* Li3BiO3 (space group #148): DFT-r2SCAN cell volume per atom 13.3 Å^3/atom; vs experiment: Li3BiO3 (P-1): volume = 12.51 Å³/atom (diffraction)
* Ba2CuO2I (space group #12): r2SCAN+rVV10 cell volume per atom 29.2 Å^3/atom; vs experiment: Ba2CuO2I (P21/m): volume = 28.10 Å³/atom (diffraction)
* SrSnAs2 (space group #166): r2SCAN+rVV10 cell volume per atom 26.2 Å^3/atom
* LuInO3 (space group #148): DFT-PBEsol cell volume per atom 13.1 Å^3/atom
* BaAlSi (space group #187): r2SCAN+rVV10 cell volume per atom 27.6 Å^3/atom
* TlSeO2F (space group #11): vdW-DF-cx cell volume per atom 19.6 Å^3/atom
* In4Si3O8 (space group #5): DFT-r2SCAN cell volume per atom 17.0 Å^3/atom
* LiTa2O6 (space group #65): DFT-r2SCAN cell volume per atom 12.1 Å^3/atom
* ZrNCl (space group #164): r2SCAN+D4 cell volume per atom 19.9 Å^3/atom; vs experiment: ZrNCl (R-3m): volume = 17.29 Å³/atom (diffraction)
* AlH3 (space group Fd-3m): DFT-r2SCAN cell volume per atom 11.4 Å^3/atom; vs experiment: AlH3 (Pnnm): volume = 9.52 Å³/atom (293 K, diffraction)
* ZnSe (space group #164): r2SCAN+rVV10 cell volume per atom 23.0 Å^3/atom; vs experiment: ZnSe (F-43m): volume = 22.76 Å³/atom (diffraction)
* Y3AlO6 (space group #36): DFT-r2SCAN cell volume per atom 13.0 Å^3/atom
* 2H-TaS2 (space group P63/mmc): r2SCAN+rVV10 cell volume per atom 19.5 Å^3/atom; vs experiment: volume = 19.18 Å³/atom (diffraction)
* Co3Si (space group Pm-3m): DFT-PBE cell volume per atom 10.5 Å^3/atom
* Pd5SbP (space group P4/mmm): BEEF-vdW cell volume per atom 16.5 Å^3/atom
* Li4Pd3H3 (space group #123): DFT-r2SCAN cell volume per atom 10.4 Å^3/atom
* Sc2CF2 (space group #164): DFT-r2SCAN cell volume per atom 12.6 Å^3/atom
* PbCe2N2 (space group #139): DFT-r2SCAN cell volume per atom 22.3 Å^3/atom
* LaSmThAl6 (space group #187): DFT-r2SCAN cell volume per atom 24.0 Å^3/atom
* LaAg2Si2 (space group #139): DFT-PBE cell volume per atom 19.9 Å^3/atom; vs experiment: volume = 19.63 Å³/atom (diffraction)
* CsRu4P3 (space group #123): r2SCAN+rVV10 cell volume per atom 19.2 Å^3/atom
* KBICl3 (space group #8): r2SCAN+rVV10 cell volume per atom 28.9 Å^3/atom
* hexagonal BaH2: DFT-r2SCAN cell volume per atom 17.1 Å^3/atom; vs experiment: BaH2 (Pnma): volume = 18.54 Å³/atom (diffraction)
* MgGa2Se4 (space group #121): HSE06+D3 cell volume per atom 24.0 Å^3/atom